Calculated properties

Q: What does PBE give for ordered Sr$_{0.75}$Ca$_{0.25}$F$_2$ (Pm-3m, no. 221)?
A: The total (electronic + ionic) dielectric constant is 8.4.

Task: estimate the PBE+D3(BJ) result for 2H-tungsten(IV) selenide (P6$_3$/mmc, no. 194) (at a pressure of 0.5 GPa).
Answer: total (electronic + ionic) dielectric constant 13.4
When WSe2 (P63/mmc) at ambient pressure is measured, the static permittivity is 9 (along c).

Q: What does PBE give for ScBN2 (R3m)?
A: The total (electronic + ionic) dielectric constant is 36.2.

Task: estimate the PBEsol result for ordered Sc$_{0.5}$Al$_{0.5}$N (P3m1, no. 156).
Answer: total (electronic + ionic) dielectric constant 11.7

Task: estimate the PBEsol result for SrTiN$_2$ (P4/nmm, no. 129) (at a pressure of 5 GPa) (remark: doubtful).
Answer: total (electronic + ionic) dielectric constant 28.8

Task: estimate the PBEsol result for PbSi$_3$C$_4$ (Amm2, no. 38) (remark: doubtful).
Answer: total (electronic + ionic) dielectric constant 12.8

Q: What does PBEsol give for Mg$_3$CTe (Pm-3m, no. 221) (biaxial ε$_∥$ = -1.2%, (001) plane) (remark: doubtful)?
A: The total (electronic + ionic) dielectric constant is 27.8.

Q: What does PBEsol give for rutile hafnium(IV) oxide (P4$_2$/mnm, no. 136) (uniaxially strained by +2.4% along [100]) (remark: doubtful)?
A: The total (electronic + ionic) dielectric constant is 26.6.
Experimentally, unstrained HfO2 (phase not stated) has a static permittivity of 21 (approximate value).

Task: estimate the PBEsol result for ceria (ceric oxide) (Fm-3m, no. 225).
Answer: total (electronic + ionic) dielectric constant 29.1
Measurements on it find a static permittivity of 21.2 (293 K, at 0.5 to 1.5 MHz).

Q: What does PBE give for MgCd2STe2 (Imm2) (+2% biaxial strain in the (100) plane) (remark: doubtful)?
A: The total (electronic + ionic) dielectric constant is 11.2.

Task: estimate the PBE+D3(BJ) result for zirconium(IV) molybdate (P-3m1, no. 164) (biaxially strained by +1.5% in the (0001) plane, cell otherwise fixed).
Answer: total (electronic + ionic) dielectric constant 13.3

Task: estimate the LDA result for quartz-type BPO4 (P3121).
Answer: total (electronic + ionic) dielectric constant 5.7

Q: What does PBEsol give for Li$_2$NiH$_4$ (I4/mmm, no. 139) (remark: doubtful)?
A: The total (electronic + ionic) dielectric constant is 10.2.

Q: What does PBEsol give for sodium nitrite (Imm2, no. 44) (strained +4.5% in shear between [001] and [100])?
A: The total (electronic + ionic) dielectric constant is 5.0.
In the lab, unstrained NaNO2 (Imm2) shows a static permittivity of 8 (298 K, at 1 kHz).

Q: What does PBE give for rutile MgF2 (P42/mnm) (+1.6% biaxial strain in the (001) plane)?
A: The total (electronic + ionic) dielectric constant is 5.5.
When unstrained MgF2 (P42/mnm) is measured, the static permittivity is 5.5.

Task: estimate the LDA result for ordered Ge$_{0.5}$Si$_{0.5}$O$_2$ (Cmmm, no. 65).
Answer: total (electronic + ionic) dielectric constant 11.8

Q: What does PBEsol give for fluorite silicon(IV) oxide?
A: The total (electronic + ionic) dielectric constant is 37.8.
In experiments on SiO2 (amorphous, vitreous silica), the static permittivity is 3.8 (293 K).

Q: What does r2SCAN+D3(BJ) give for rutile TiO2 (P42/mnm) (-1% biaxial strain in the (001) plane)?
A: The total (electronic + ionic) dielectric constant is 226.4.
Measurements on unstrained TiO2 (rutile, P42/mnm) find a static permittivity of 96.

Task: estimate the PBEsol result for AlGa$_2$N$_3$ (Imm2, no. 44) (biaxial ε$_∥$ = +1.5%, (001) plane).
Answer: total (electronic + ionic) dielectric constant 9.9

Q: What does PBE give for gamma-trigermanium tetranitride?
A: The total (electronic + ionic) dielectric constant is 16.3.
Measurements on Ge3N4 (amorphous) find a static permittivity of 8 (CVD film).

Q: What does PBEsol give for 2H-aluminum monophosphide (biaxial ε$_∥$ = +1%, (0001) plane)?
A: The total (electronic + ionic) dielectric constant is 10.7.
When unstrained AlP (F-43m) is measured, the static permittivity is 9.8 (compilation).

Task: estimate the PBEsol result for corundum-type gallium sesquioxide.
Answer: total (electronic + ionic) dielectric constant 15.0
Experimentally, Ga2O3 (alpha, corundum, R-3c) has a static permittivity of 12.14 (film, in the basal plane, 300 K, infrared ellipsometry with LST relation).

Task: estimate the PBE result for rhombohedral barium metatitanate (R3m, no. 160) (biaxial ε$_∥$ = -1%, (0001) plane).
Answer: total (electronic + ionic) dielectric constant 33.6
Experiment gives unstrained BaTiO3 (trigonal, R3m) a static permittivity of 500 (173 to 203 K, approximate, below 1e8 Hz).

Q: What does PBEsol give for Ba2ZrPbO6 (I4/m)?
A: The total (electronic + ionic) dielectric constant is 31.3.